DFT-r2SCAN predicts that BeZnSnSiP4 [I-4] has a calculated density of 3.674 g/cm^3, a mean nearest-neighbor separation of 2.281 Å, a lattice parameter along the a axis of 5.367 Å, a unit cell dimension c of 10.83 Å and an average distance from the Zn site to its 4 nearest neighbors of 2.345 Å.
HSE12 predicts that KNaHgTe2 [I-4m2] has a calculated Eg of 1.1 eV.
r2SCAN+SOC predicts that Zn3Si2GeP6 [C2] has an electron band mass of 0.22 m_0.
DFT-r2SCAN gives SrS4 [P2/m] an atomic volume of 25 Å3/atom.
DFT-HSE06 predicts that AlBP2 [P3m1] (remark: without LO-TO splitting) has a top zone-centre optical mode of 753 1/cm.
optB88-vdW gives ordered Mg0.2Zn0.8Te0.6Se0.4 [P1] a calculated Eg of 1.3 eV.
DFT-PBEsol predicts that Ba2CuAgCd2S5 [Cm] (+1.5% biaxial strain in the (001) plane) (remark: without LO-TO splitting) has a top zone-centre optical mode of 298 1/cm.
DFT-HSE06 predicts that Pt4Sb [I4/m] (remark: without LO-TO splitting) has a top zone-centre optical mode of 173 1/cm.
Measurements on Fe3Al (Fm-3m) find a saturation moment per atom of 1.3 μB. DFT (LDA) predicts that Fe3Al [Fm-3m] has a net magnetic moment μ of 1.4 Bohr magnetons per atom.
DFT-r2SCAN predicts that Cs2ZnCl3F2 [Amm2] has a formation energy per atom of -2.0 eV atom⁻¹.
DFT-r2SCAN gives ordered Cd0.5Zn0.5Sc2O4 [F-43m] a min. optical phonon freq. at Γ (imag. as negative) of 124.3 1/cm, a mean phonon thermal conductivity κph at a temperature of 300 K of 9.498 W m⁻¹ K⁻¹ and an orientation-averaged phonon thermal conductivity at 300 K for isotopically pure material of 9.606 W m⁻¹ K⁻¹.
As measured, PtSn2 (Fm-3m) has a volume of 22.19 Å³/atom (diffraction). r2SCAN+SOC gives fluorite-type PtSn2 an atomic volume of 23 Å3/atom.
DFT-PBEsol gives MgPb4S4Se [C2/m] a calculated Eg of 0.4 eV.
DFT-HSE06 gives Ca3W2N6 [I4/mmm] (-2.4% biaxial strain in the (001) plane) a density of states N(E) averaged over approximately EF ± 0.4 eV of 0.057 states/eV per atom, a strain energy of 18.23 meV/atom and an average in-plane stress (σxx + σyy)/2 (tensile > 0) of -9.162 GPa.
BLYP gives CaIn4Sb2 [C2/m] (remark: doubtful: it includes the strain energy of another functional's geometry) a formation energy per atom of -0.1 eV atom⁻¹.
PET-MAD-S 1.6 (machine-learned potential) predicts that Ti3WZn2 [P4/mmm] has an elastic stiffness constant C44 of 66.67 GPa, a Poisson's ratio (Hill) of 0.342, a polycrystalline P-wave velocity of 4.811 km s⁻¹, a polycrystalline shear wave velocity of 2.361 km s⁻¹ and a θD from elastic constants of 315.8 K.